DFT results

When Pt6CoSi in P4/mmm (at 1.5 GPa) is calculated with GGA-PBEsol, the total magnetic moment per atom is 0.4 μ_B/atom.
We ran SevenNet-0 (machine-learned potential) on delafossite CuRhO2 in R-3m (-1.5% biaxial strain in the (0001) plane) (remark: without LO-TO splitting) and found that its highest phonon wavenumber at q = 0 (without LO–TO splitting) is 584 1/cm.
We ran DFT-LDA on In₂Ga₃As₅ in R3m and found that its ΔH_f is -0.3 eV per atom.
We ran vdW-DF-cx on Sc4InBN6 in Cm and found that its m_e* is 0.64 mₑ.
We ran GGA-PBEsol on LaB2 in P6/mmm (+3% biaxial strain in the (11-20) plane) and found that its volume is 14 Å³/atom.
We ran AM05 on SnGeSi₁₀ in Cm and found that its m_e* is 0.26 mₑ.
When In₃Ga₂N₄As in Imm2 is calculated with GFN1-xTB (tight binding) (remark: without LO-TO splitting), the highest phonon wavenumber at q = 0 (without LO–TO splitting) is 448 1/cm.
We ran DFT-LDA on B1 zirconium(III) nitride (under 10 GPa) and found that its mean density of states in a window of roughly ±0.2 eV centred on E_F is 0.311 states/eV per atom, its average electron speed at the Fermi level is 10.70 10⁵ m/s, its VRH shear modulus G is 183.8 GPa, its polycrystalline Young's modulus (Hill) is 464.3 GPa, its C11 is 720.7 GPa and its C12 is 129.1 GPa. Experimentally, ZrN (Fm-3m) at ambient pressure has a shear modulus of 160 GPa. Experimentally, ZrN (fcc, Fm-3m) at ambient pressure has a Young's modulus of 510 GPa. Experimentally, ZrN (rock salt, Fm-3m) at ambient pressure has a C11 of 471 GPa and a C12 of 88 GPa.
When ZrSi₃Ge₄ in P3m1 is calculated with PET-OMat-S (machine-learned potential) (remark: without LO-TO splitting), the highest phonon wavenumber at q = 0 (without LO–TO splitting) is 455 1/cm.
We ran GGA-PBEsol on GeSi₅N₈ in Pm (+2% axial strain in the [010] direction) (remark: doubtful: two programs disagree under PBEsol) and found that its elastic strain energy is 6.062 meV per atom.
When TiAl₂ in Cmmm is calculated with GGA-PBEsol, the volume is 16 Å³/atom. In experiments on it, the volume is 16.09 Å³/atom (diffraction).
We ran optB88-vdW on InGaAsSb in I-4m2 (remark: doubtful: it includes the strain energy of another functional's geometry) and found that its energy relative to the Pmm2 ordering is 3.755 meV per atom.
We ran GGA-PBE on sodium chromium oxide (NaCrO₂) in C2/m (under +1.12% shear between [010] and [001]) and found that its largest atomic spin magnetic moment is 2.733 μB, its elastic strain energy is 0.227 meV per atom and its tangential stress is 0.632 GPa.
When TaNb₇C₄N₄ in C2 is calculated with r²SCAN, the mean density of states in a window of roughly ±0.4 eV centred on E_F is 0.513 states/eV per atom.
We ran GGA-PBE on Ba₂LaTaO₆ in R-3 and found that its volume is 17 Å³/atom.
When W₃Mo₅ in C2 (biaxial ε_∥ = -1.2%, (001) plane) is calculated with r²SCAN, the longest W bond length in the first coordination shell is 2.769 Å and the strain along the (001) plane normal is 1.046 %.
When HfZr₂TiSi₄ in Pm is calculated with MACE-MPA-0 (machine-learned potential), the lowest Γ-point phonon frequency excluding acoustic modes (imaginary reported as negative) is 111.7 1/cm.
When 2H-SiC in P63mc (at 12 GPa, started as wurtzite) is calculated with PET-OMat-S (machine-learned potential), the volume is 10 Å³/atom. When SiC (P63mc) at ambient pressure is measured, the volume is 10.34 Å³/atom (diffraction).
When TaWMoC₃ in R3 is calculated with GGA-PBE, the calculated electronic band gap is 0.0 eV.
We ran r²SCAN on HfTi₂Nb₃N₆ in C2/m and found that its mean density of states in a window of roughly ±0.4 eV centred on E_F is 0.407 states/eV per atom.
We ran SCAN on SnSb2Se2Te2 in R-3m (-0.8% biaxial strain in the (0001) plane) and found that its mean density of states in a window of roughly ±0.2 eV centred on E_F is 0.237 states/eV per atom.
When InGaPAs in R3m (biaxial ε_∥ = +1.2%, (0001) plane) is calculated with r²SCAN, the volume is 25 Å³/atom.
We ran GGA-PBE on Al5P4Sb in Imm2 and found that its directional harmonic mean hole mass ⟨1/m_h*⟩⁻¹ is 0.347 mₑ.
We ran GGA-PBEsol on CuGe₂ in Fmmm and found that its ΔH_f is 0.1 eV per atom.